First-principles data

- BVC2 (P3m1): r²SCAN lattice parameter along the a axis 2.899 Å, c-axis length 9.956 Å, density ρ 3.931 g/cm³, mean NN distance 1.763 Å
- Mn₃Co₃Pt₂ (P4mm, #99), ε_biax = -1% in the (001) plane: GGA-PBE (remark: not the ground state) lattice parameter along the a axis 3.748 Å, c-axis length 7.540 Å, density ρ 11.47 g/cm³, mean NN distance 2.571 Å, shortest Mn–neighbor distance in the first coordination shell 2.603 Å, largest Mn–ligand distance in the first coordination shell 2.817 Å
- CoNi₃Si₈ (Pm3̄m, #221): GGA-PBE lattice parameter along the a axis 5.407 Å, density ρ 4.828 g/cm³, mean NN distance 2.329 Å, shortest Ni–neighbor distance in the first coordination shell 2.348 Å, largest Ni–ligand distance in the first coordination shell 2.348 Å
- MnNi₄ (I4/mmm, #139): GGA-PBE lattice parameter along the a axis 2.550 Å, c-axis length 17.48 Å, density ρ 8.470 g/cm³, mean NN distance 2.497 Å
- Bi2Se (P-3m1): r2SCAN+D3(BJ) lattice parameter along the a axis 4.199 Å, c-axis length 24.25 Å, density ρ 8.911 g/cm³, mean NN distance 3.001 Å, shortest Bi–neighbor distance in the first coordination shell 2.934 Å, largest Bi–ligand distance in the first coordination shell 3.421 Å
- VW₃ (Cmmm, #65), ε_biax = +1% in the (001) plane: GGA-PBEsol lattice parameter along the a axis 3.143 Å, b-axis lattice constant 4.480 Å, c-axis length 8.638 Å, density ρ 16.45 g/cm³, mean NN distance 2.646 Å, shortest W–neighbor distance in the first coordination shell 2.622 Å
- Ga₃PO₇ (R3m, #160), ε_biax = +1% in the (0001) plane: GGA-PBE lattice parameter along the a axis 8.105 Å, c-axis length 6.760 Å, density ρ 4.561 g/cm³, mean NN distance 1.738 Å, shortest O–neighbor distance in the first coordination shell 1.530 Å, largest O–ligand distance in the first coordination shell 1.925 Å [lab value: unstrained Ga3PO7 (R3m): a = 7.885, c = 6.727 Å (293 K, diffraction); unstrained Ga3PO7 (trigonal, R3m): density = 4.843 g/cm³ (calculated from X-ray cell)]
- SnHfS₃ (Pnma, #62), -3% uniaxial deformation along [010]: GGA-PBEsol lattice parameter along the a axis 9.248 Å, b-axis lattice constant 3.557 Å, c-axis length 13.73 Å, density ρ 5.786 g/cm³, mean NN distance 2.532 Å, shortest Hf–neighbor distance in the first coordination shell 2.507 Å [lab value: SnHfS3 (Pnma): a = 9.139, b = 3.694, c = 13.875 Å (diffraction, on the paper's own axes); unstrained SnHfS3 (orthorhombic, Pnma): density = 5.578 g/cm³ (calculated from X-ray cell)]
- YScIn₂N₄ (Pmm2, #25), ordering with Pmm2 symmetry, 46% of pairs unlike: GGA-PBE lattice parameter along the a axis 3.354 Å, b-axis lattice constant 4.750 Å, c-axis length 6.582 Å, density ρ 6.643 g/cm³, mean NN distance 2.319 Å
- Pb₂NbSnO₆ (P4/mmm, #123): GGA-PBE lattice parameter along the a axis 4.122 Å, c-axis length 8.244 Å, density ρ 8.558 g/cm³, mean NN distance 2.202 Å
- Ni₂InGaO₅ (P6₃/mmc, #194): PBE+U lattice parameter along the a axis 3.355 Å, c-axis length 22.02 Å
- hcp Ru (P63/mmc): GGA-PBEsol lattice parameter along the a axis 2.688 Å, c-axis length 4.249 Å, density ρ 12.62 g/cm³, mean NN distance 2.631 Å, shortest Ru–neighbor distance in the first coordination shell 2.631 Å, largest Ru–ligand distance in the first coordination shell 2.688 Å [lab value: a = 2.706, c = 4.281 Å (hexagonal), density = 12.1 g/cm³ (hexagonal, 293 K)]
- LiCr2Ga3O8 (R3m): PBE+U lattice parameter along the a axis 5.915 Å, c-axis length 14.85 Å
- AuCo₄GaS₈ (F4̄3m, #216), at 4 GPa: GGA-PBE lattice parameter along the a axis 9.585 Å, density ρ 5.725 g/cm³, mean NN distance 2.250 Å, shortest Au–neighbor distance in the first coordination shell 2.385 Å, largest Au–ligand distance in the first coordination shell 2.385 Å, ΔV/V0 -3.331 %
- ScPb₂BiO₆ (Fm3̄m, #225): GGA-PBE lattice parameter along the a axis 8.364 Å, density ρ 8.678 g/cm³, mean NN distance 2.261 Å
- 24R-SiC (R3m, #160), ε_biax = -0.5% in the (0001) plane: GGA-PBEsol lattice parameter along the a axis 3.066 Å, c-axis length 60.51 Å, density ρ 3.245 g/cm³, mean NN distance 1.879 Å, shortest Si–neighbor distance in the first coordination shell 1.879 Å, largest Si–ligand distance in the first coordination shell 1.893 Å [lab value: unstrained SiC (27R, R3m): a = 3.08, c = 68 Å; unstrained SiC (phase not stated): density = 3.2 g/cm³ (fibre)]
- RbMg₂AsSe (I4̄m2, #119), ε_biax = -0.5% in the (001) plane: GGA-PBEsol lattice parameter along the a axis 4.644 Å, c-axis length 14.63 Å, density ρ 3.031 g/cm³, mean NN distance 2.667 Å, shortest Rb–neighbor distance in the first coordination shell 3.284 Å, largest Rb–ligand distance in the first coordination shell 3.284 Å
- ordered GaTe₀.₅Se₀.₅ (P6̄m2, #187), at 2 GPa: PBE+D3(BJ) lattice parameter along the a axis 3.881 Å, c-axis length 15.80 Å, density ρ 5.575 g/cm³, mean NN distance 2.493 Å, shortest Ga–neighbor distance in the first coordination shell 2.414 Å, largest Ga–ligand distance in the first coordination shell 2.619 Å
- TiPtS4 (C2/m): PBE+D3(BJ) lattice parameter along the a axis 12.25 Å, b-axis lattice constant 3.456 Å, c-axis length 5.786 Å, density ρ 5.612 g/cm³, mean NN distance 2.407 Å, angle β between the conventional lattice vectors a and c 116.3 degrees
- InCuO (Cmme, #67): DFT-LDA lattice parameter along the a axis 5.868 Å, b-axis lattice constant 8.544 Å, c-axis length 3.852 Å, density ρ 6.686 g/cm³, mean NN distance 1.972 Å
- PdNiGeSi (Pm), +3% biaxial strain in the (001) plane: GGA-PBEsol lattice parameter along the a axis 5.635 Å, b-axis lattice constant 3.540 Å, c-axis length 5.724 Å, density ρ 7.732 g/cm³, mean NN distance 2.381 Å, shortest Ni–neighbor distance in the first coordination shell 2.375 Å
- Pd₄Au₃Ag₂Sn₃ (P3̄m1, #164), ε_biax = +2.4% in the (112̄0) plane: r²SCAN lattice parameter along the a axis 4.681 Å, c-axis length 11.69 Å, density ρ 12.21 g/cm³, mean NN distance 2.764 Å, shortest Ag–neighbor distance in the first coordination shell 2.795 Å, largest Ag–ligand distance in the first coordination shell 3.342 Å
- ordered Ta₀.₂₅Nb₀.₇₅Bi (Pmm2, #25), +1% uniaxial deformation along [001]: GGA-PBE lattice parameter along the a axis 3.827 Å, b-axis lattice constant 3.847 Å, c-axis length 12.70 Å, density ρ 11.51 g/cm³, mean NN distance 2.891 Å, shortest Bi–neighbor distance in the first coordination shell 2.887 Å
- InAl₂P₃ (P3m1, #156), at 6 GPa: GGA-PBE lattice parameter along the a axis 3.902 Å, c-axis length 9.587 Å, density ρ 3.438 g/cm³, mean NN distance 2.354 Å, shortest Al–neighbor distance in the first coordination shell 2.315 Å, largest Al–ligand distance in the first coordination shell 2.366 Å
- TaWSSe3 (P3m1): PBE+D3(BJ) lattice parameter along the a axis 3.317 Å, c-axis length 12.53 Å, density ρ 8.816 g/cm³, mean NN distance 2.523 Å, shortest W–neighbor distance in the first coordination shell 2.434 Å, largest W–ligand distance in the first coordination shell 2.550 Å
- W4SSe7 (P3m1), -3% uniaxial strain along [11-20]: PBE+D3(BJ) lattice parameter along the a axis 3.252 Å, c-axis length 25.54 Å, density ρ 9.546 g/cm³, mean NN distance 2.501 Å, shortest Se–neighbor distance in the first coordination shell 2.519 Å, largest Se–ligand distance in the first coordination shell 2.548 Å
- TmMn6Sn4Ge2 (P6/mmm): GGA-PBE lattice parameter along the a axis 5.335 Å, c-axis length 8.693 Å
- Dy₃Ni₂Sn₃ (Cmcm, #63): GGA-PBE lattice parameter along the a axis 4.437 Å, b-axis lattice constant 10.76 Å, c-axis length 14.88 Å
- 1T-HfSe2 (P-3m1), +1.6% uniaxial strain along [11-20]: PBE+D3(BJ) lattice parameter along the a axis 3.719 Å, c-axis length 6.065 Å, density ρ 7.617 g/cm³, mean NN distance 2.663 Å, shortest Hf–neighbor distance in the first coordination shell 2.663 Å, largest Hf–ligand distance in the first coordination shell 2.675 Å [lab value: unstrained HfSe2 (P-3m1): a = 3.75, c = 6.16 Å (X-ray diffraction), density = 7.46 g/cm³]
- BaY₂MnO₅ (Immm, #71): GGA-PBEsol lattice parameter along the a axis 3.757 Å, b-axis lattice constant 5.740 Å, c-axis length 11.42 Å, density ρ 6.068 g/cm³, mean NN distance 2.206 Å
- B2 RuAl (Pm-3m): GGA-PBEsol lattice parameter along the a axis 2.975 Å, density ρ 8.075 g/cm³, mean NN distance 2.577 Å [lab value: a = 2.992 Å (quoted from Fleischer et al.), density = 7.87 g/cm³ (CsCl type (B2), theoretical density)]
- CrS2 (P-3m1), +1.2% uniaxial strain along [1-100]: rev-vdW-DF2 lattice parameter along the a axis 3.334 Å, c-axis length 5.286 Å, density ρ 3.818 g/cm³, mean NN distance 2.339 Å, shortest Cr–neighbor distance in the first coordination shell 2.339 Å, largest Cr–ligand distance in the first coordination shell 2.347 Å